{"compound": "Nb3Si5C8", "space_group": "P3m1", "system": "+2.4% uniaxial strain along [1-100]", "method": "r²SCAN", "a [Å]": 3.236, "c-axis length [Å]": 21.48, "theoretical density [g cm⁻³]": 4.455, "mean distance to the closest neighbouring atom [Å]": 1.941, "shortest center-to-vertex distance in the Si coordination polyhedron [Å]": 1.876, "longest Si bond length in the first coordination shell [Å]": 1.966}
{"compound": "MgSiAsP", "space_group": "C2", "system": "I212121 order", "method": "HSE06", "calculated bandgap [eV]": 1.90}
{"compound": "Hg3CdS2Te2", "space_group": "R3m", "system": "-2% uniaxial strain along [1-100]", "method": "MACE-MPA-0 (machine-learned potential)", "mean atomic volume [Å³/atom]": 31.8}
{"compound": "Ca6CTeCl6", "space_group": "P4/mmm", "method": "LDA", "mean atomic volume [Å³/atom]": 24.5}
{"compound": "W-Fe-Ru compound WFeRu6", "space_group": "P4/mmm", "method": "r²SCAN", "remark": "not the ground state", "mean atomic volume [Å³/atom]": 13.7}
{"compound": "LaHfNO2", "space_group": "Imma", "system": "at 2.5 GPa", "method": "HSE06@PBE", "calculated bandgap [eV]": 3.52, "observed": "LaHfNO2 (Pnma) at ambient pressure: band gap = 3.35 eV"}
{"compound": "PbSnPd4YMg", "space_group": "C2/m", "system": "at 5 GPa", "method": "PBEsol", "mean atomic volume [Å³/atom]": 17.4}
{"compound": "Co-Ru-Cu compound CoRuCu10", "space_group": "Pm", "method": "PBEsol", "remark": "doubtful", "largest local magnetic moment (spin contribution) [μ_B]": 1.283}
{"compound": "CoAg4Cu3", "space_group": "Pm", "method": "EAM (force field)", "Hill-averaged shear modulus GH [GPa]": 32.62, "Young's modulus (Voigt–Reuss–Hill average) [GPa]": 89.75, "Poisson's ratio νH in the Hill approximation": 0.376, "vL (polycrystal) [km/s]": 4.134, "polycrystalline shear wave velocity [km/s]": 1.844, "θD from elastic constants [K]": 252.7}
{"compound": "Cu2GeSe3", "space_group": "Cc", "method": "HSE06", "calculated bandgap [eV]": 0.48, "observed": "band gap = 0.81 eV (300 K, optical absorption edge)"}
{"compound": "MgGeTeO6", "space_group": "P312", "method": "SevenNet-l3i5 (machine-learned potential)", "C44 [GPa]": 44.17, "Poisson's ratio νH in the Hill approximation": 0.270, "vL (polycrystal) [km/s]": 6.098, "polycrystalline shear wave velocity [km/s]": 3.423, "θD from elastic constants [K]": 505.0}
{"compound": "V3B4 (vanadium boride)", "space_group": "Immm", "system": "+1.5% uniaxial strain along [001]", "method": "optB88-vdW", "mean density of states in a window of roughly ±0.2 eV centred on EF [states/eV per atom]": 0.426}
{"compound": "MgPb2ZnS4", "space_group": "I-4", "system": "at 4 GPa", "method": "PBEsol", "theoretical density [g cm⁻³]": 6.189, "mean distance to the closest neighbouring atom [Å]": 2.446, "shortest center-to-vertex distance in the Pb coordination polyhedron [Å]": 2.812, "longest Pb bond length in the first coordination shell [Å]": 2.871}
{"compound": "Ni-Au compound Ni5Au", "space_group": "P4/mmm", "method": "PET-OMat-S (machine-learned potential)", "remark": "without LO-TO splitting", "ω_max(Γ) [cm-1]": 268}
{"compound": "ScNi2", "space_group": "Fd-3m", "system": "at 10 GPa", "method": "PBEsol", "remark": "without LO-TO splitting", "ω_max(Γ) [cm-1]": 383}
{"compound": "Mn-Fe-Co-Pt compound MnFe3Co2Pt4", "space_group": "Pmm2", "method": "HSE06", "calculated bandgap [eV]": 0.00}
{"compound": "YC", "space_group": "Cmcm", "method": "SevenNet-l3i5 (machine-learned potential)", "mean atomic volume [Å³/atom]": 15.4}
{"compound": "HfTi2VO8", "space_group": "C222", "system": "+1.6% biaxial strain in the (100) plane, other dimensions held", "method": "r²SCAN", "largest local magnetic moment (spin contribution) [μ_B]": 0.952, "energy difference ΔE with respect to the unstrained lattice [meV per atom]": 6.965, "mean in-plane stress σ∥ (positive = tensile) [GPa]": 6.154}
{"compound": "MgZn2Si2O7", "space_group": "P-42_1m", "method": "PBEsol", "electron effective mass [mₑ]": 0.36}
{"compound": "Re-Fe compound Re5Fe", "space_group": "Cmmm", "system": "on the lattice of Mn5Fe", "method": "PET-OMat-S (machine-learned potential)", "Hill-averaged shear modulus GH [GPa]": 323.0, "Young's modulus (Voigt–Reuss–Hill average) [GPa]": 870.5, "Poisson's ratio νH in the Hill approximation": 0.347, "vL (polycrystal) [km/s]": 7.558, "polycrystalline shear wave velocity [km/s]": 3.654, "θD from elastic constants [K]": 545.0}
{"compound": "In-Al compound InAl2", "space_group": "P-3m1", "system": "-3% biaxial strain in the (0001) plane", "method": "PET-MAD-S 1.6 (machine-learned potential)", "mean atomic volume [Å³/atom]": 18.7}
{"compound": "Sn4H8N2S2", "space_group": "C2/c", "system": "+1% biaxial strain in the (001) plane", "method": "DSH", "calculated direct gap Eg,dir [eV]": 3.800}
{"compound": "wurtzite BeO", "space_group": "P63mc", "system": "-2.4% uniaxial strain along [1-100]", "method": "Tersoff (force field)", "energy difference ΔE with respect to the unstrained lattice [meV per atom]": 5.931, "uniaxial stress (tension positive) [GPa]": -10.65}
{"compound": "Heusler GaRu2Ti", "space_group": "Fm-3m", "method": "GAM", "calculated bandgap [eV]": 0.00}
{"compound": "RbPbRhF6 (rubidium lead rhodium fluoride)", "space_group": "F-43m", "system": "at 6 GPa", "method": "LDA", "remark": "doubtful", "hole effective mass (harmonic mean over directions) [mₑ]": 4.088}
{"compound": "Nb-Mo-Co compound Nb2Mo5Co", "space_group": "Pmmm", "method": "HISS", "mean atomic volume [Å³/atom]": 15.5}
{"compound": "Ga2Nb4BC", "space_group": "P312", "method": "PBEsol", "mean atomic volume [Å³/atom]": 14.5}
{"compound": "Sc-Os-Ag compound Sc2OsAg", "space_group": "P4/mmm", "method": "PBEsol", "mean atomic volume [Å³/atom]": 17.8}
{"compound": "TlFeSe2 (thallium iron selenide)", "space_group": "C2/m", "system": "-3% uniaxial strain along [010], other dimensions held", "method": "LDA", "remark": "not the ground state; doubtful", "calculated bandgap [eV]": 0.00, "observed": "unstrained TlFeSe2 (C2/m): band gap = 0.68 eV (electrical conductivity vs temperature)"}
{"compound": "Mn-Au-Mg compound MnAu3Mg", "space_group": "P2_1/m", "method": "r²SCAN", "mean atomic volume [Å³/atom]": 17.0}
{"compound": "Sc-Pd-Sn compound ScPdSn", "space_group": "P-62m", "method": "r²SCAN", "mean density of states in a window of roughly ±0.2 eV centred on EF [states/eV per atom]": 0.308}
{"compound": "BaVO3 (barium vanadium oxide)", "space_group": "P2_1/m", "method": "r²SCAN", "mean atomic volume [Å³/atom]": 17.1}